DFT results

r²SCAN predicts that Ti2RuIr2GeSi in No. 24 has an electronic part of the relative permittivity at the r²SCAN level of 24.51.
r²SCAN predicts that LaIr6GeAs3 in No. 187 has a computed band gap of 0.00 eV.
r2SCAN+rVV10 predicts that bismuth arsenide in No. 62 has an interlayer slip barrier per unit area of 3.53 meV/Å^2 and an interlayer sliding barrier (at the harder gap if there are two) of 3.53 meV/Å^2.
r2SCAN+rVV10 predicts that the (010) surface of PbHfO4 in Cmmm has an E_surf of 1.12 J/m2.
r²SCAN predicts that CuSbS in No. 62 has a B0 of 63 GPa.
r²SCAN gives CaCd3S4 in No. 221 a crystal density of 5.00 g/cm³, a decomposition energy (negative if stable) of 80 meV per atom and a crystal binding energy relative to isolated atoms of 3.28 eV/atom.
HSE predicts that SrCaAgIO6 in No. 4 has an enthalpy of formation of -1.49 eV/atom.
r²SCAN predicts that TcFe2Pd5 in I4/mmm has a B0 of 172 GPa.
r2SCANh gives PbCu8Si3Se12 in No. 1 a computed band gap of 0.36 eV.
r²SCAN gives Ti17S20 in No. 160 an enthalpy of formation of -1.61 eV/atom.
r2SCAN+U with independent particles and HSE06's gap predicts that Mg2Ni2Ta2O9 in P-3c1 (gap: HSE06, wavelength: 589, thickness: 500) has a spread in the absorption edge across light polarizations of 0.08 eV, an α(589 nm) of 0.00 per μm, a maximum theoretical power conversion efficiency (PCE) of a solar absorber layer 500 nm thick of 0.0 %, a high-frequency dielectric constant ε∞ in the independent-particle approximation of 4.03 and a constringence of 36.6.
r²SCAN gives PdCu3As in No. 129 a magnetic moment of 0.00 μB/atom.
r²SCAN gives LaPd4Te2 in No. 136 a mean surface energy of the equilibrium morphology of 0.79 J/m2, a surface area fraction of the dominant form on the equilibrium crystal shape of 54 %, a flatness of the equilibrium crystal habit of 1, an elongation of the equilibrium morphology of 1.05, a sphericity of the equilibrium crystal shape of 0.95 and a formation energy of a 5 nm nanoparticle of -0.681 eV/atom.
HSE06 with spin-orbit coupling predicts that AgCu3I4 in No. 160 has an Eg,dir − Eg (HSE06+SOC) of 0.00 eV and a spin–orbit lowering of the HSE06 gap Eg of 0.24 eV.
r²SCAN predicts that Li2HgSiO4 in Pmn21 has an enthalpy of formation of -2.14 eV/atom.
In experiments on CdS (P63mc), the ionisation energy is 7.26 eV (photoemission) and the electron affinity is 4.8 eV (single crystal, photoemission). HSE06, as a correction to r2SCAN+rVV10 gives wurtzite cadmium sulphide (10-10) a HSE06 ionization potential of the most stable surface of 6.72 eV and a HSE06 electron affinity of 4.49 eV.